Calculated properties

Compound & Space group & Case & Theory & Remark & Result & lab value \\
\hline
K4CdP2 & R-3m & -0.8% uniaxial strain along [11-20] & r2SCAN & - & electron effective mass 0.29 m_e & - \\
NbW & Pm-3m & - & WC & - & mean atomic volume 16.6 A^3/atom & - \\
NbOI$_2$ & C2 & -1% uniaxial strain along [001] & MACE-MPA-0+D3(BJ) (machine-learned potential) & - & lowest optical phonon frequency at Γ (imaginary shown as negative) 46.48 cm^-1 & - \\
Zr$_3$Sn$_3$N$_8$ & P-6 & - & PET-OMAD-S (machine-learned potential) & - & ΔE$_f$ -0.63 eV/atom & - \\
Ca$_2$HfSnO$_6$ & C2/m & - & SevenNet-0+D3(BJ) (machine-learned potential) & - & bulk modulus K 156 GPa & - \\
zinc-blende CdTe & F-43m & -4.5% uniaxial strain along [111] & WC & - & calculated bandgap 0.53 eV & unstrained CdTe (F-43m): band gap = 1.5 eV (bulk) \\
W$_3$NbS$_7$Se & P3m1 & - & PBE+D3(BJ) & - & density 7.298 g/cm3; mean NN distance 2.432 Å; a-axis lattice constant 3.204 Å; length of lattice vector c 24.26 Å; average nearest-neighbor distance at the 6-coordinate Nb site 2.445 Å & - \\
ordered Hf$_{0.5}$Zr$_{0.5}$O$_2$ & Pmmn & -3% biaxial strain in the (001) plane & PET-MAD-S 1.6 (machine-learned potential) & - & strain energy 38.64 meV per atom; mean in-plane stress σ$_∥$ (positive = tensile) -19.16 GPa & - \\
BaNaAgSnSe$_4$ & C2 & - & PBE & - & shortest Ba–neighbor distance in the first coordination shell 3.481 Å; longest Ba bond length in the first coordination shell 3.530 Å & - \\
Pd & - & - & vdW-DF-C09 & - & mean atomic volume 14.5 A^3/atom & volume = 14.71 Å³/atom (diffraction) \\
Li$_7$VSn & Cmmm & - & PBE & - & ΔE$_f$ -0.02 eV/atom & - \\
Zn4SSe2Te & P3m1 & - & Stillinger-Weber (force field) & - & bulk modulus K 85 GPa & - \\
NaTa$_3$O$_8$ & Pmmn & +2.4% uniaxial strain along [010], other dimensions held & PBEsol & - & mean NN distance 1.910 Å; shortest Ta–neighbor distance in the first coordination shell 1.773 Å; longest Ta bond length in the first coordination shell 2.035 Å & - \\
Ag$_3$Pd$_3$Sn$_2$ & P-6m2 & - & MACE-MPA-0 (machine-learned potential) & - & shear modulus (VRH average) 26.94 GPa; E$_{VRH}$ 73.97 GPa; elastic constant C$_{11}$ 134.5 GPa; elastic constant C$_{12}$ 77.16 GPa; elastic constant C$_{13}$ 75.01 GPa; elastic constant C$_{33}$ 148.7 GPa & - \\
In3GaAsBi3 & Pmm2 & - & PBEsol & - & average DOS within approximately ±0.2 eV of the Fermi level 0.124 states/eV per atom & - \\
β-NaFeO2-type ZnGeN$_2$ & - & +1.5% biaxial strain in the (001) plane & LDA & - & mean atomic volume 11.4 A^3/atom & unstrained ZnGeN2 (Pna21): volume = 11.40 Å³/atom (diffraction) \\
RuO$_2$ & P4$_2$/mnm & - & r2SCAN & without LO-TO splitting & highest Γ-point phonon frequency 711 cm^-1 & highest zone-centre phonon = 716 cm⁻¹ (rutile, single crystal, B2g, highest of Raman-active modes only, Raman scattering) \\
TiN & - & +0.75% uniaxial strain along [110] & WC & - & calculated bandgap 0.00 eV & unstrained TiN (rock-salt (B1), Fm-3m): band gap = 0 eV (a metal, no gap) \\
InF$_3$ & Pm-3m & - & r2SCAN+SOC & - & mean atomic volume 17.8 A^3/atom & InF3 (R-3c): volume = 15.19 Å³/atom (diffraction) \\
La$_4$Al$_3$FeO$_{12}$ & Im-3m & -1.2% biaxial strain in the (001) plane & PBE & - & largest local magnetic moment (spin contribution) 0.896 Bohr magnetons; strain energy 0.352 meV per atom; mean in-plane stress σ$_∥$ (positive = tensile) -3.574 GPa & - \\
Sn$_2$CGe & Pmn2$_1$ & - & MACE-MPA-0 (machine-learned potential) & - & ΔE$_f$ 0.49 eV/atom & - \\
MnFeCo$_6$ & P4/mmm & - & PBEsol & - & net magnetization 1.20 Bohr magnetons per atom & - \\
SiGe & P63/mmc & - & r2SCAN & - & average DOS within approximately ±0.2 eV of the Fermi level 0.320 states/eV per atom; mean magnitude of the group velocity on the Fermi surface 12.27 10⁵ m/s & - \\
SrMn$_2$O$_4$ & C2/c & +0.5% uniaxial strain along [100] & PBE & - & a-axis lattice constant 8.540 Å; b 9.840 Å; length of lattice vector c 6.026 Å; density 4.877 g/cm3; mean NN distance 1.983 Å; shortest Mn–neighbor distance in the first coordination shell 1.884 Å & - \\
SnSSe & Cm & - & PBE+D3(BJ) & - & a-axis lattice constant 13.59 Å; b 3.759 Å; length of lattice vector c 8.754 Å; density 5.267 g/cm3; mean NN distance 2.625 Å; lattice parameter β (conventional cell) 103.6 degrees & - \\
ordered ZnS$_{0.5}$Se$_{0.375}$Te$_{0.125}$ & P3m1 & - & B3LYP & - & calculated bandgap 1.56 eV & - \\
Li$_2$O & Pn-3m & - & rev-vdW-DF2 & - & mean atomic volume 12.1 A^3/atom & Li2O (Fm-3m): volume = 8.19 Å³/atom (diffraction) \\
Zr$_3$Mn$_3$Bi$_2$ & R32 & spins ferromagnetic & PBE & - & net magnetization 0.76 Bohr magnetons per atom & - \\
Pd$_4$Sn$_2$Si$_3$ & Amm2 & - & r2SCAN & - & ΔE$_f$ -0.20 eV/atom & - \\
PdSn$_4$ & Ccce & - & PBE & doubtful & average DOS within approximately ±0.2 eV of the Fermi level 0.334 states/eV per atom & - \\
PbZnSe2 & P-6m2 & - & rev-vdW-DF2 & - & ΔE$_f$ -0.40 eV/atom & - \\
ordered In$_{0.25}$Al$_{0.75}$As & Amm2 & - & PBE & - & calculated minimum direct energy gap 0.966 eV & - \\